Computed values

| Compound | Symmetry | Functional | Volume [Å³ per atom] | experiment |
|---|---|---|---|---|
| Ta3WSe2S6 | Imm2 | rev-vdW-DF2 | 19.5 | - |
| CaAuBi | F-43m | r²SCAN+rVV10 | 27.0 | volume 26.80 Å³/atom (diffraction) |
| Sc6C2O3 | C2/m | DFT-r2SCAN | 12.9 | - |
| Cs3B3Se10 | P-1 | r²SCAN+rVV10 | 28.5 | volume 28.71 Å³/atom (diffraction) |
| La5CS4 | I4/m | DFT-r2SCAN | 24.8 | - |
| Sc2Cu5Al5 | Pmmm | DFT-r2SCAN | 15.2 | - |
| alpha-Be3N2 | - | r²SCAN+rVV10 | 6.7 | volume 6.75 Å³/atom (diffraction) |
| CaSc2Se4 | Fd-3m | DFT-r2SCAN | 27.4 | - |